crystal & symmetry & system & method & result & lab value \\
\hline
Sr2GaSbO6 & No. 124 & - & DFT-PBEsol & ΔHf -2.32 eV per atom & - \\
wurtzite ZnO & P63mc & +1.2% uniaxial strain along [0001] & HSEsol & theoretical direct band gap 2.273 eV & unstrained ZnO (P63mc): band gap = 3.37 eV (300 K) \\
Sc2AlBiO6 & R3 & on the lattice of Sc2TiBiO6 & DFT-PBEsol & theoretical direct band gap 2.520 eV & - \\
GaAs & No. 194 & at 4 GPa & DFT-PBE & volume per atom 19.3 Å³ per atom & GaAs (F-43m) at ambient pressure: volume = 22.59 Å³/atom (diffraction) \\
CrMoB8 & No. 12 & +1% biaxial strain in the (010) plane & DFT-PBEsol & longest Mo–neighbour distance in the first coordination sphere 2.306 Å; strain along the (010) plane normal -0.447 % & - \\
Pt6PbSb & No. 123 & +0.75% uniaxial strain along [110] & DFT-PBE & strain energy per atom 0.275 meV atom⁻¹; uniaxial stress (tension positive) 0.563 GPa & - \\
ordered Cs0.5Li0.5NbO3 & No. 146 & - & DFT-PBE & theoretical direct band gap 3.980 eV & - \\
ordered ZnSi0.25Ge0.75N2 & No. 1 & -1.2% uniaxial strain along [010] & DFT-r2SCAN & theoretical Eg 2.45 eV & - \\
Sr2NbTiO6 & No. 87 & - & DFT-PBEsol & volume per atom 12.3 Å³ per atom & - \\
WMo3N4 & P2/m & -1% uniaxial strain along [010] & PET-OMat-S (machine-learned potential) & volume per atom 10.0 Å³ per atom & - \\
GaAl2PAs2 & No. 119 & +2% biaxial strain in the (001) plane & DFT-r2SCAN & lowest zone-centre optic mode frequency (negative when imaginary) 98.23 cm-1 & - \\
Na2HfMoO6 & No. 146 & - & PBE0@PBE & theoretical direct band gap 4.341 eV & - \\